With MGGAC, we obtain for rhombohedral ZnAlSbS (R3m, #160) an electron band mass of 0.22 m0.

Calculations on monoclinic MnVCo6Si4 (C2/m, #12) with DFT (PBEsol) (remark: without LO-TO splitting) yield a highest Γ-point phonon frequency of 373 cm-1.

With MACE-MPA-0 (machine-learned potential), we obtain for MoRu3RhAl3 (Amm2) (remark: without LO-TO splitting) a highest Γ-point phonon frequency of 307 cm-1.

With MACE-MPA-0+D3(BJ) (machine-learned potential), we obtain for rhombohedral bismuth trisulfide (R-3c, #167) an average volume per atom of 27 Å³/atom. Measurements on Bi2S3 (Pnma) find a volume of 25.35 Å³/atom (diffraction).

Calculations on monoclinic NaAl2S3I (Cm, #8) (biaxially strained by -0.75% in the (001) plane) with mBEEF (remark: doubtful: the cell may not be fully relaxed) yield a calculated electronic band gap of 3.3 eV.

Calculations on triclinic zinc metatitanate (P-1, #2) with DFT (r2SCAN) yield a ΔE_f of -2.5 eV per atom. Measurements on ZnTiO3 (R-3) find a formation enthalpy of -309.1 kcal/mol (298 K).

Calculations on orthorhombic Y4AsBiSb2 (Cmmm, #65) with LAK (remark: doubtful: it includes the strain energy of another functional's geometry) yield a ΔE_f of -1.2 eV per atom.

With DFT (PBEsol), we obtain for monoclinic MgCd2ZnS4 (Pm, #6) a directionally averaged hole effective mass (harmonic mean) of 0.459 m0, a Hill shear modulus of 20.00 GPa, a polycrystalline Young's modulus (Hill) of 54.27 GPa, an isotropic Poisson ratio (VRH) of 0.357 and a polycrystalline longitudinal sound velocity of 4.713 km/s.

Calculations on cubic RuRhP (F-43m, #216) with SOGGA yield an electronic DOS in a window of about ±0.2 eV centered on the Fermi energy of 0.958 states/eV per atom, an average electron speed at the Fermi level of 4.765 10⁵ m/s, a Hill shear modulus of 82.67 GPa, a polycrystalline Young's modulus (Hill) of 225.2 GPa, a C11 of 514.0 GPa and a C12 of 150.6 GPa.

With DFT (r2SCAN), we obtain for rhombohedral YZrAs2 (R-3m, #166) an electronic DOS in a window of about ±0.2 eV centered on the Fermi energy of 0.416 states/eV per atom and an average electron speed at the Fermi level of 5.945 10⁵ m/s.

Calculations on zinc-blende cobalt mononitride (uniaxial [110] strain of -3%) with DFT (PBEsol) yield an electronic DOS in a window of about ±0.2 eV centered on the Fermi energy of 0.700 states/eV per atom, an average electron speed at the Fermi level of 5.007 10⁵ m/s, a strain-induced change in total energy of 4.443 meV/atom and a σ_uniaxial (tensile > 0) of -5.103 GPa.

Calculations on Al3BN2As2 (P3m1) with hybrid DFT (HSE06) yield a calculated electronic band gap of 0.0 eV.

Calculations on Sr2Sb2O2S3 (C2/m) (-2.4% biaxial strain in the (001) plane) with BEEF-vdW yield a strain-induced change in total energy of 9.182 meV/atom and an average in-plane normal stress (+ tensile, − compressive) of -2.708 GPa.

Calculations on orthorhombic Sn2V2CGe3 (Pmm2, #25) with DFT (PBEsol) yield a minimum optical phonon frequency ω_min at the Γ point (imaginary modes negative) of -122.5 cm-1.

With DFT (PBEsol), we obtain for triclinic CaZrPbO5 (P-1, #2) an average volume per atom of 14 Å³/atom.

With rVV10, we obtain for triclinic tungsten(VI) oxytetrabromide (P1, #1) an average volume per atom of 26 Å³/atom.

With DFT (PBEsol), we obtain for K2Li2ThO4 (C2/m) a minimum optical phonon frequency ω_min at the Γ point (imaginary modes negative) of 80.00 cm-1, a mean clamped-ion dielectric constant of 3.223 and a n_∞ (orientational average) of 1.795.

Calculations on Zn3SnSeTe3 (P4/mmm) with PET-OMAD-S (machine-learned potential) yield a Hill shear modulus of 26.49 GPa, a polycrystalline Young's modulus (Hill) of 68.34 GPa, a C11 of 86.29 GPa, a C12 of 48.49 GPa, a C13 of 30.17 GPa and a C33 of 98.27 GPa.

With DFT (r2SCAN), we obtain for Al6AsSb5 (Pmm2) a calculated density of 4.137 g/cm3, an average nearest-neighbor distance ⟨d_NN⟩ of 2.605 angstrom, a unit cell dimension a of 4.312 angstrom, a lattice constant b of 12.95 angstrom, a lattice constant c of 6.079 angstrom and an Al-site bond length averaged over the 4 nearest neighbours of 2.640 angstrom.

With HSE12s, we obtain for BaTeS2 (P4mm) an average volume per atom of 28 Å³/atom.

Calculations on monoclinic Ag2Ga2GeO6 (C2/m, #12) with HISS yield a minimum optical phonon frequency ω_min at the Γ point (imaginary modes negative) of 64.60 cm-1.

With BLYP, we obtain for tetragonal CaPd2GeSi (I4mm, #107) a calculated electronic band gap of 0.0 eV.

With WC, we obtain for cubic elemental silicon (Ia-3, #206) (at p = 2 GPa) an average volume per atom of 18 Å³/atom. Experimentally, Si (Ia-3) at ambient pressure has a volume of 18.26 Å³/atom (diffraction).

With DFT (LDA), we obtain for monoclinic YAgSeS (Cm, #8) a ΔE_f of -1.3 eV per atom.

Calculations on orthorhombic Sc2ZrN3 (Immm, #71) with SevenNet-l3i5 (machine-learned potential) yield an average volume per atom of 12 Å³/atom.

Calculations on rhombohedral BaCaSbBr (R-3m, #166) with DFT (LDA) yield a calculated minimum direct energy gap of 2.328 eV.

With DFT (r2SCAN), we obtain for triclinic KCdSbBr5Cl (P1, #1) (remark: doubtful) a directionally averaged hole effective mass (harmonic mean) of 3.345 m0.

With SevenNet-0 (machine-learned potential), we obtain for tetragonal Cu2TlBSe4 (I-4, #82) a ΔE_f of -0.2 eV per atom.

Calculations on CdGa2SnO6 (P-3m1) with rVV10 yield a ΔE_f of -1.6 eV per atom.

With DFT (r2SCAN), we obtain for tetragonal BeCdSn2P4 (I-4, #82) an average volume per atom of 23 Å³/atom.

With HSEsol, we obtain for monoclinic Pd10CdIn (C2/m, #12) (remark: doubtful) an electronic DOS in a window of about ±0.4 eV centered on the Fermi energy of 0.563 states/eV per atom.

Calculations on tetragonal perovskite barium plumbate (biaxially strained by -2% in the (100) plane) with optPBE-vdW yield an average volume per atom of 16 Å³/atom. Experiment gives unstrained BaPbO3 (C2/m) a volume of 15.47 Å³/atom (diffraction).